DFT results

Crystal & Space group & Case & measured & Theory & Mean atomic volume [Å^3/atom] \\
\hline
tetragonal ThFeAsN & P4/nmm, #129 & - & - & r2SCAN & 18 \\
Er5C2N2 & R-3m & - & - & r2SCAN & 17 \\
rhombohedral Li$_{2}$AuCl$_{3}$ & R-3m, #166 & - & - & r²SCAN+D4 & 19 \\
Sr2FeRuO6 & P4/mbm & - & - & r²SCAN+U & 12 \\
monoclinic LiVO$_{2}$ & C2/m, #12 & - & - & r2SCAN & 9 \\
Na2MgSiO4 & Pc & - & volume 12.65 Å³/atom (diffraction) & r2SCAN & 13 \\
KCd2Bi2 & Pnma & no spin & - & r2SCAN & 33 \\
rhombohedral Zr$_{2}$CBr$_{2}$ & R-3m, #166 & - & - & r²SCAN+rVV10 & 20 \\
tetragonal LiCo$_{2}$BS$_{4}$ & I-4, #82 & - & - & r2SCAN & 21 \\
rhombohedral S$_{2}$O$_{3}$F$_{4}$ & R3, #146 & - & - & r²SCAN+D4 & 15 \\
tetragonal WNi$_{4}$ & I4/m, #87 & - & volume 11.67 Å³/atom (diffraction) & r2SCAN & 11 \\
AgI & P-3m1 & - & AgI (P6mm): volume 34.45 Å³/atom (diffraction) & r²SCAN+D4 & 33 \\
cubic Cs$_{2}$TlGaF$_{6}$ & Fm-3m, #225 & - & - & r2SCAN & 19 \\
EuNi2Ir3 & P6/mmm & - & - & r2SCAN & 16 \\
trigonal Sr$_{2}$TeI$_{2}$ & P-3m1, #164 & - & - & r²SCAN+rVV10 & 42 \\
trigonal Ni$_{2}$Be$_{2}$Si & P3m1, #156 & - & - & PBEsol & 10 \\
orthorhombic TlBaAsO$_{4}$ & P2$_{1}$2$_{1}$2$_{1}$, #19 & - & - & HSEsol & 17 \\
SmFeSb2 & P4/nmm & - & - & PBE & 23 \\
monoclinic iron(III) oxide bromide & P2$_{1}$/c, #14 & - & - & r²SCAN+U+rVV10 & 21 \\
monoclinic ThZr$_{2}$F$_{12}$ & C2/m, #12 & - & volume 13.59 Å³/atom (293 K, diffraction) & PBE0 & 14 \\
orthorhombic K$_{2}$Pd$_{3}$S$_{4}$ & Fddd, #70 & - & - & r²SCAN+rVV10 & 23 \\
tetragonal BaCuSe$_{2}$ & I4/mmm, #139 & - & - & r2SCAN & 26 \\
tetragonal Cs$_{2}$MnCrCl$_{6}$ & I4/mmm, #139 & - & - & r²SCAN+U+rVV10 & 26 \\
cubic cadmium(II) selenide & Pm-3m, #221 & - & CdSe (P63mc): volume 28.05 Å³/atom (diffraction) & r²SCAN+rVV10 & 22 \\